Simulation summary

vdW-DF3-opt2 predicts that CdMg5S5Se in #156 has a ΔHf of -1.38 eV/atom. PBEsol gives UAgP2 (uranium silver phosphide) in #139 a ΔHf of -0.53 eV/atom. PBEsol gives Ce3ZnN (cerium zinc nitride) in #123 a ΔHf of -0.67 eV/atom. RPA@r²SCAN predicts that TaRh intermetallic in #129 has a ΔHf of -0.40 eV/atom. SevenNet-l3i5 (machine-learned potential) predicts that plutonium trihydride in #194 has a ΔHf of -0.41 eV/atom. Measurements on PuH3 (phase not stated) find a formation enthalpy of -33 kcal/mol, or -0.358 eV/atom (298 K). vdW-DF3-opt2 predicts that CaLaPd2As2 in P-3m1 (remark: doubtful: it includes the strain energy of another functional's geometry) has a ΔHf of -1.11 eV/atom. r2SCAN gives Pb3Hf2S7 in I4/mmm a ΔHf of -1.06 eV/atom. vdW-DF-cx gives CsCl-type lanthanum antimonide in #221 a ΔHf of -1.01 eV/atom. When LaSb (Fm-3m) is measured, the formation enthalpy is -261.1 kJ/mol, or -1.353 eV/atom (300 K, direct-reaction isoperibol calorimetry). MACE-MPA-0 (machine-learned potential) gives BaIr intermetallic in #166 a ΔHf of -0.22 eV/atom. PBEsol gives Rb2NbBr6 (rubidium niobium bromide) in #225 a ΔHf of -1.45 eV/atom. r2SCAN gives ZrCu2Sn intermetallic in #194 a ΔHf of -0.31 eV/atom. RPA@r²SCAN gives TaRuFeTl in F-43m a ΔHf of 0.12 eV/atom. PBEsol predicts that HfTi2Ta2N5 (hafnium titanium tantalum nitride) in #166 has a ΔHf of -1.57 eV/atom. PBEsol+D3 predicts that K2BrI in P4/mmm has a ΔHf of -2.09 eV/atom. PET-MAD-S 1.6 (machine-learned potential) gives ordered Ta0.75Nb0.25 in #63 a ΔHf of 0.00 eV/atom. WC predicts that CsMg2Cd2As3 (cesium magnesium cadmium arsenide) in #99 has a ΔHf of -0.45 eV/atom. MACE-MPA-0 (machine-learned potential) gives Y3FeIn5 in P-62m (remark: not the ground state) a ΔHf of -0.35 eV/atom. rev-vdW-DF2 gives AsS in P63mc a ΔHf of 0.30 eV/atom. Measurements on AsS (β, realgar) find a formation enthalpy of -31 kJ/mol (298.15 K). PBEsol predicts that P2TeZr2 in #71 has a ΔHf of -0.91 eV/atom. PBEsol predicts that Ir5CoAl4 intermetallic in #123 has a ΔHf of -0.70 eV/atom. AM05 predicts that Ti2MoGe2 (titanium molybdenum germanide) in #127 has a ΔHf of -0.62 eV/atom. PBEsol predicts that CsGaO2 (cesium gallium oxide) in #227 has a ΔHf of -1.79 eV/atom. PET-OMat-S (machine-learned potential) predicts that ordered Ba0.5Sr0.5RuRh2In4 in #10 has a ΔHf of -0.26 eV/atom. TPSS gives Ge2Si in #139 (remark: doubtful: it includes the strain energy of another functional's geometry) a ΔHf of 0.37 eV/atom. MACE-MPA-0 (machine-learned potential) gives strontium orthosilicate in #139 a ΔHf of -2.95 eV/atom. When Sr2SiO4 (phase not stated) is measured, the formation enthalpy is -549.99 kcal/mol (298 K). SOGGA11 predicts that Pt3ZnSb2 (platinum zinc antimonide) in #63 has a ΔHf of -0.48 eV/atom. PBEsol gives CaBiO3 in R-3 a ΔHf of -1.92 eV/atom. RPA@PBEsol predicts that HfTe (hafnium telluride) in #194 (remark: doubtful: it includes the strain energy of another functional's geometry) has a ΔHf of -0.64 eV/atom. vdW-DF-C09 predicts that C3PV6 in #146 (remark: doubtful: it includes the strain energy of another functional's geometry) has a ΔHf of -0.51 eV/atom. optPBE-vdW predicts that Pt4Cd3Al intermetallic in #139 has a ΔHf of -0.46 eV/atom. r2SCAN gives Mo4IrRhAl6 in P-3m1 a ΔHf of -0.48 eV/atom. OFR2 gives AsCl2SbTe2 in #8 (remark: doubtful: it includes the strain energy of another functional's geometry) a ΔHf of -0.43 eV/atom.